| formula | space group | experiment | method | result |
|---|---|---|---|---|
| Zn2SiO4 | Pnma | Zn2SiO4 (R-3): volume 12.46 Å³/atom (diffraction) | DFT-r2SCAN | V/N 10.5 Å³ per atom |
| beta-K2SO4-type barium orthosilicate | - | - | DFT-r2SCAN | theoretical bandgap energy 5.40 eV |